| Crystal | Symmetry | Case | observed | Method | Remark | Result |
|---|---|---|---|---|---|---|
| hexagonal ZrOs$_2$ | P6$_3$/mmc | - | - | PET-OMAD-S (machine-learned potential) | without LO-TO splitting | maximum zone-center phonon frequency (no LO-TO splitting) 241 cm-1 |
| AlB2-type scandium diboride | - | - | volume 10.08 Å³/atom (diffraction) | PET-MAD-S 1.6 (machine-learned potential) | - | volume per atom 10.0 Å^3/atom |
| rhombohedral K$_4$ZnAs$_2$ | R-3m | at 1.5 GPa | - | LDA | - | m$_e$* 0.24 m_e |
| YScAl2N4 | R-3m | - | - | PBEsol | - | volume per atom 10.5 Å^3/atom |
| rhombohedral VWCS | R3m | - | - | LDA | - | DOS near E$_F$ (about ±0.2 eV) 0.721 states/eV per atom; ⟨v$_F$⟩ 3.505 10⁵ m/s |
| trigonal Ru$_2$RhAl$_3$ | P-3m1 | - | - | PET-OMAD-S (machine-learned potential) | - | incompressibility 200 GPa |
| rhombohedral zinc germanium nitride | R-3m | - | ZnGeN2 (Pna21): highest zone-centre phonon 785.9 cm⁻¹ (single crystal, polarized micro-Raman) | PET-MAD-S 1.6+D3(BJ) (machine-learned potential) | without LO-TO splitting | maximum zone-center phonon frequency (no LO-TO splitting) 684 cm-1 |
| rock-salt lanthanum monoselenide | Fm-3m | - | volume 27.82 Å³/atom (diffraction) | PBEsol | - | volume per atom 27.3 Å^3/atom |
| tetragonal ordered In$_{0.5}$Sc$_{0.5}$N | P-4m2 | - | - | MS2 | - | calculated lowest direct bandgap 1.947 eV |
| LiZnP | F-43m | - | volume 16.08 Å³/atom (diffraction) | optB88-vdW | - | volume per atom 16.1 Å^3/atom |
| NaTl-type lithium aluminide | - | - | resistivity 27 μΩ cm (295 K) | r2SCAN | - | electron-phonon resistivity at 300 K 39.3 μΩ cm |
| antifluorite lithium selenide | - | -2% biaxial strain in the (111) plane | - | PBE+D3(BJ) | - | elastic strain energy 4.047 meV/atom; average of the two in-plane principal stresses (tension taken as positive) -1.998 GPa |